Calculations on TiRh (Cmmm, #65) with GGA-PBEsol yield an electron-phonon coupling constant λ of 0.796 and an electron mean free path (EMFP) at room temperature of 3.219 nm. As measured, SiP (Cmc21) has a band gap of 1.71 eV. Calculations on SiP (Cm) with HISS yield a calculated energy band gap of 1.1 eV. Calculations on In4S2Te3Se (P1, #1) (+1% biaxial strain in the (010) plane) with HSE yield a calculated energy band gap of 1.9 eV. Calculations on Ca3SiO (Imma, #74) (+2% biaxial strain in the (001) plane) with r²SCAN yield a strain energy of 7.397 meV atom⁻¹ and a mean in-plane stress (negative in compression) of 2.763 GPa. With AM05, we obtain for Y4GePTe2 (P2/m, #10) a calculated energy band gap of 0.0 eV. With GGA-PBEsol, we obtain for AlGa3P2Bi2 (C2, #5) an aggregate shear-wave velocity V_S of 2.405 km s⁻¹ and an elastic Debye temperature θ_D of 271.6 K. With r²SCAN, we obtain for SnPb2O6 (C2/m, #12) an average distance from Pb to its 6 nearest neighbors of 2.183 angstrom and an average distance from Sn to its 6 nearest neighbors of 2.079 angstrom. Calculations on Hf2VS3Se3 (R3, #146) with r²SCAN+rVV10 yield a mean atomic volume of 22 A^3/atom.